| Formula | Symmetry | System | measured | Method | Remark | Result |
|---|---|---|---|---|---|---|
| Ga3InN | Pm-3m | - | - | DFT-PBEsol | - | density of states N(E) averaged over approximately E_F ± 0.2 eV 0.461 states/eV per atom; isotropically averaged Drude plasma energy 5.965 eV; direction-averaged resistivity scaling figure of merit (ρ_0λ) 9.996 10⁻¹⁶ Ω m² |
| hR3-CaSi2 | - | - | CaSi2 (6-layer polytype, R-3m): formation enthalpy -113.4 kJ/mol, or -0.3918 eV/atom (powder, 298 K, Knudsen effusion mass spectrometry and microbalance) | SCAN | doubtful: it includes the strain energy of another functional's geometry | E_form -0.4 eV per atom |
| CdZnS2 | P-4m2 | biaxially strained by -2.4% in the (001) plane | - | PBE+D3(BJ) | - | V/N 22 Å³ per atom |
| layered LiCoO2 | - | - | thermal conductivity 4 W/(m K) (polycrystal, 280 K, steady-state) | PET-OMAD-S (machine-learned potential) | - | lowest zone-centre optic mode frequency (negative when imaginary) 245.7 1/cm; Tr(κ_L)/3 at 300 K 28.15 W/mK; phonon thermal conductivity κ_ph in the plane normal to c at 300 K 38.44 W/mK; c-axis κ_lat at 300 K 7.578 W/mK; average lattice thermal conductivity of the isotopically pure crystal at 300 K 28.72 W/mK |
| epsilon-TiH2 | I4/mmm | at 2.5 GPa | TiH2 (Fm-3m) at ambient pressure: resistivity 71 μΩ cm (polycrystal, 298 K, AC impedance at 10 Hz) | DFT-PBEsol | - | ρ(300 K) 22 μΩ·cm |
| cubic BaSnO3 | - | - | volume 13.87 Å³/atom (diffraction) | DFT-PBEsol | - | V/N 14 Å³ per atom |
| C40 CrSi2 | - | - | volume 12.02 Å³/atom (diffraction) | DFT-PBEsol | - | V/N 12 Å³ per atom |
| Si2GeSn | Fmm2 | -0.5% uniaxial strain along [010] | - | TPSS | - | computed E_gap 0.0 eV |